With DFT (PBE), we obtain for orthorhombic FeNiB2 (Amm2, orthorhombic) a lattice parameter a of 2.995 Å, a lattice parameter b of 2.913 Å, a c-axis lattice parameter of 7.349 Å, a density of 7.052 g/cm^3, a mean nearest-neighbour distance of 1.963 Å and a closest atom–atom distance of 1.819 Å.
Calculations on trigonal ordered Ga0.5Al0.5As (P3m1, trigonal) with DFT (PBEsol) yield a lattice parameter a of 4.001 Å, a c-axis lattice parameter of 6.577 Å, a density of 4.489 g/cm^3, a mean nearest-neighbour distance of 2.453 Å and a mean separation ⟨d⟩ between arsenic and its 4 closest neighbors of 2.456 Å.
Calculations on tetragonal Ir2Pd (I4/mmm, tetragonal) with DFT (PBE) yield a lattice parameter a of 2.752 Å and a c-axis lattice parameter of 11.71 Å.
With DFT (PBEsol), we obtain for Cl substituting for O in Gd2O3 (Ia-3) (1 in 24) a lattice parameter a of 10.80 Å, a ⟨d⟩ from the doped site to its 4 NNs of 2.677 Å and a change in cell volume per atom of 2.218 %.
Calculations on MnP-type PdGe with DFT (PBEsol) yield a lattice parameter a of 5.717 Å, a lattice parameter b of 3.568 Å, a c-axis lattice parameter of 6.205 Å, a density of 9.396 g/cm^3, a mean nearest-neighbour distance of 2.484 Å and a closest atom–atom distance of 2.484 Å. In the lab, PdGe (Pnma) shows a = 5.8, b = 3.5 Å (powder, X-ray diffraction, on the paper's own axes).
With PBE+D3(BJ), we obtain for I on the Br site (IBr) in orthorhombic GaSBr (Pmmn, orthorhombic) (1 in 8) a lattice parameter a of 3.568 Å, a lattice parameter b of 5.038 Å, a c-axis lattice parameter of 7.861 Å, a ⟨d⟩ from the doped site to its 2 NNs of 2.726 Å and a change in cell volume per atom of 2.446 %.
With r²SCAN+D3(BJ), we obtain for I on the Te site (ITe) (site 2 of 2) in trigonal Hf4TaS6Te4 (P-3m1, trigonal) (1 in 16) a lattice parameter a of 3.700 Å, a c-axis lattice parameter of 31.46 Å, a ⟨d⟩ from the doped site to its 3 NNs of 2.923 Å and a change in cell volume per atom of -0.015 %.
With DFT (PBEsol), we obtain for Hf2Nb3CN4 (Cm) a lattice parameter a of 10.45 Å, a lattice parameter b of 3.137 Å, a c-axis lattice parameter of 7.678 Å, a density of 10.63 g/cm^3, a mean nearest-neighbour distance of 2.179 Å and an angle between the a and c axes of the conventional cell of 119.1 deg.
Calculations on monoclinic Pt3Se4Te2 (C2/m, monoclinic) with DFT (PBE) yield a lattice parameter a of 20.15 Å, a lattice parameter b of 3.880 Å, a c-axis lattice parameter of 5.472 Å, a density of 8.976 g/cm^3, a mean nearest-neighbour distance of 2.573 Å and an angle between the a and c axes of the conventional cell of 90.37 deg.
With DFT (PBE), we obtain for Cd3S2Se (P3m1) a lattice parameter a of 4.256 Å, a c-axis lattice parameter of 10.44 Å, a density of 4.871 g/cm^3, a mean nearest-neighbour distance of 2.586 Å and a closest atom–atom distance of 2.565 Å.
With DFT (PBEsol), we obtain for Se on the S site (SeS) in tetragonal MgIn2S4 (I41/amd, tetragonal) (1 in 16) a lattice parameter a of 7.634 Å, a c-axis lattice parameter of 10.78 Å, a ⟨d⟩ from the doped site to its 4 NNs of 2.666 Å and a change in cell volume per atom of 0.921 %.
Calculations on orthorhombic WMoCSi (Pmm2, orthorhombic) (under +0.5% of biaxial strain in the (100) plane (on the ordered crystal's own axes)) with DFT (PBE) yield a lattice parameter a of 2.934 Å, a lattice parameter b of 3.075 Å and a c-axis lattice parameter of 5.801 Å.